First-principles data

monoclinic Si4H8N2S2 [C2/c] / rVV10 / hole mass (harmonic mean over directions): 4.711 m_e
TiAg [Pm-3m] / PET-OMat-S (machine-learned potential) / energy of formation: 0.1 eV per atom [experimental value: TiAg (P4/nmm): formation enthalpy -3.199 kJ/mol (powder, direct synthesis calorimetry)]
trigonal Al2ScLaO6 [P-3m1], under uniaxial strain of +1% in the [11-20] direction / r2SCAN / mean transverse strain: -0.344 %
rhombohedral In3AlCd2S8 [R-3m] / HSE06 / computed band gap: 2.5 eV
ZnPd2Ag [Fm-3m] / OFR2 / energy of formation: -0.3 eV per atom
AgNi8CuSn2 [P3m1] / r2SCAN / density of states within about 0.4 eV of the Fermi level: 1.035 states/eV per atom
monoclinic Cu4Pd2Ti [C2/m] / PET-MAD-S 1.6 (machine-learned potential) / energy of formation: -0.3 eV per atom
D0a Pt3Nb / HSEsol / computed band gap: 0.0 eV
trigonal In4SnSe7 [P-3m1] / HSE06 / computed band gap: 0.0 eV
rhombohedral CsCl3 [R-3m] / PET-OMAD-S (machine-learned potential) / lowest optical phonon at the zone centre (negative if imaginary): 40.62 cm⁻¹
SrPt2O6 [P-31m] / PET-OMat-S (machine-learned potential) (remark: without LO-TO splitting) / top optical phonon: 614 cm⁻¹
trigonal Sn2ZrHf2Se10 [P-3m1], +2% biaxial (0001) strain at constant perpendicular cell length / LDA / computed band gap: 0.4 eV
trigonal BiInAu2Ni [P3m1] / OFR2 / computed band gap: 0.0 eV
monoclinic Sr4Li4As3P [Pm] / r2SCAN / computed smallest direct gap: 1.521 eV
trigonal Ag3LaSb2 [P-3m1], shear strain of +3.38% between the [1-100] and [11-20] directions / r2SCAN / energy relative to the unstrained cell: 3.494 meV/atom / shear stress: 1.384 GPa
cubic TiTe2 (titanium(IV) telluride) [Pa-3] / LDA (remark: doubtful) / energy of formation: -0.5 eV per atom [experimental value: TiTe2 (P-3m1): formation enthalpy -50.9 kcal/mol]
tetragonal Ag3Pt4W [I4/mmm] / EAM (force field) / elastic constant C44: 56.81 GPa / Poisson's ratio (Hill average): 0.385 / longitudinal speed of sound in a polycrystal: 3.640 km/s / transverse speed of sound in a polycrystal: 1.575 km/s / elastic Debye temperature: 211.3 K
monoclinic InCs2Sb [P2_1/m], under uniaxial strain of +1% in the [010] direction / revTPSS (remark: doubtful) / mean electron mass: 1.01 electron masses
tetragonal CuAuPS4 [I-4] / mBEEF / density of states within about 0.2 eV of the Fermi level: 0.546 states/eV per atom
tetragonal NiPt5Fe4 [P4/mmm] / PET-OMat-S (machine-learned potential) / volume: 14 Å³ per atom
hexagonal AlRhU [P-62m], under uniaxial strain of +2.25% in the [0001] direction / PBEsol+SOC / net moment: 0.5 μB per atom [experimental value: unstrained AlRhU (P-62m): saturation moment per atom 0.35 μB (single crystal, 2 K, SQUID magnetometry)]
rock-salt MgS [Fm-3m] / r2SCAN / hole mass (harmonic mean over directions): 0.526 m_e
orthorhombic MnPt (platinum manganese) [Amm2] / PBEsol (remark: not the ground state) / density of states within about 0.2 eV of the Fermi level: 1.022 states/eV per atom / spin polarisation near the Fermi level: 26.61 % / largest spin moment on one atom: 3.636 μB [experimental value: MnPt (ordered): ordered moment 4.3 μB (for Mn, neutron diffraction)]
rhombohedral BiCsS2 [R3m] / LDA / energy of formation: -0.9 eV per atom
monoclinic Sn3Nb2S10 [C2/m], shear strain of +3% between the [010] and [100] directions / optB88-vdW / computed smallest direct gap: 0.545 eV
cubic CdUBa2O6 [Fm-3m] / TASK / computed smallest direct gap: 2.217 eV
Os4FeGa5 [P4/mmm], +1.6% biaxial strain in the (110) plane / r2SCAN / net moment: 0.2 μB per atom
Ca2PtSn [Cmc21] / MACE-MPA-0 (machine-learned potential) / shear modulus (Hill average): 21.08 GPa / Young's modulus (Hill average): 55.64 GPa / Poisson's ratio (Hill average): 0.320 / longitudinal speed of sound in a polycrystal: 3.502 km/s / transverse speed of sound in a polycrystal: 1.802 km/s / elastic Debye temperature: 204.9 K
rhombohedral HfLu2SrO6 [R-3], in the SrLa2HfO6 lattice / HSE06 / computed band gap: 4.8 eV
cupric molybdate-III / PBEsol (remark: not the ground state) / bulk modulus: 96 GPa [experimental value: bulk modulus 68 GPa (γ, powder, third-order Birch-Murnaghan fit, B0' = 3.1, high-pressure XRD)]
rhombohedral AlRh3Gd2 [R-3m], at 7.5 GPa / PBEsol / change in volume: -4.701 %
tetragonal Ni12CoMn3 [P4/mmm] / PBEsol / net moment: 1.1 μB per atom